Pb₃SiGe₂C₆ (P31m, No. 157), neutral Pb vacancy, 36 atoms/cell
functional: r²SCAN+rVV10
largest on-site spin moment: 0.485 μ_B

CdMnTe2 (R3m), (11-20) surface, 6.9 Å film
functional: vdW-DF2
remark: not the ground state
largest on-site spin moment: 4.680 μ_B

copper chromium sulfide (CuCrS₂) (R3m, No. 160), (11-20) slab, 3.5 Å thin film
functional: LDA+U
largest on-site spin moment: 3.243 μ_B

CoAuIn₂ intermetallic (Cmmm, No. 65)
functional: LDA
remark: doubtful
largest on-site spin moment: 0.593 μ_B

Nb₂Li₁₆N₈O (R-3, No. 148), neutral Li vacancy (next to 6 Li, 3 N and 1 O), 27 atoms/cell
functional: PBE
largest on-site spin moment: 0.154 μ_B

double perovskite RuLa₂LiO₆
functional: PBE
remark: not the ground state
largest on-site spin moment: 1.476 μ_B
experiment: ordered moment = 2.2 μB (for Ru, give or take 0.2, by neutron diffraction)

CrOBr (Pmmn)
functional: LDA
largest on-site spin moment: 2.397 μ_B

MnBi2Te4 (R-3m), sheet, 1 layer
functional: LDA
largest on-site spin moment: 4.586 μ_B

ZrSi5N8 (I-4), V substituting for Si (site 1 of 2), 1 in 10
functional: mBJ
largest on-site spin moment: 0.867 μ_B

manganese mercury sulfide (MnHg₂S₃) (I-4m2, No. 119)
functional: PBE+U
largest on-site spin moment: 4.430 μ_B

alpha-MnSO₄
functional: PBE
largest on-site spin moment: 4.140 μ_B
experiment: ordered moment = 4.8 μB (orthorhombic, for Mn, 4.2 K)

europium cobalt silicide (EuCo₂Si₂) (I4/mmm, No. 139), (101) slab, 3.6 Å thin film
functional: PBE
largest on-site spin moment: 6.531 μ_B

magnesium vanadium chromium oxide (MgVCrO₄) (Imma, No. 74)
functional: optB88-vdW
largest on-site spin moment: 2.637 μ_B

zircon VGdO₄, (110) slab, 7.7 Å thin film
functional: LAK
largest on-site spin moment: 6.703 μ_B

cobalt tin oxide (CoSnO₃) (R-3, No. 148)
functional: PBEsol
largest on-site spin moment: 2.537 μ_B

magnesium chromium oxide (MgCr₂O₄) (I4₁/amd, No. 141)
functional: LDA
largest on-site spin moment: 2.925 μ_B
experiment: ordered moment = 2.08 μB (for Cr, neutron diffraction)

MnSe (R-3m)
functional: PBEsol
largest on-site spin moment: 4.277 μ_B

double perovskite OsNaBa₂O₆
functional: HSE06
remark: doubtful
largest on-site spin moment: 0.490 μ_B

neodymium gallium oxide (NdGaO₃) (R-3c, No. 167)
functional: PBE
largest on-site spin moment: 3.001 μ_B
experiment: NdGaO3 (Pnma): ordered moment = 1.1 μB (for Nd, roughly, below about 1 K, by neutron diffraction, on a powder)

CaNa₂OF₂ (P4/mmm, No. 123), neutral Ca vacancy, 24 atoms/cell
functional: PBEsol
largest on-site spin moment: 0.317 μ_B

iron nickel bromide (FeNi₂Br₆) (C2/m, No. 12), two-dimensional structure, 2L
functional: PBEsol
largest on-site spin moment: 3.537 μ_B

CrCl3 (C2/m), sheet, 2 layers
functional: LDA
largest on-site spin moment: 2.634 μ_B

hafnium vanadium oxide (HfVO₄), (010) slab, t_film ≈ 13 Å, surface ∥ parent {110}_tet, Se replacing the outermost O
functional: HSE06
largest on-site spin moment: 1.086 μ_B

CdZnO2 (R3m), P substituting for O (next to 1 Cd and 3 Zn), 7.14% P
functional: r2SCAN
largest on-site spin moment: 0.266 μ_B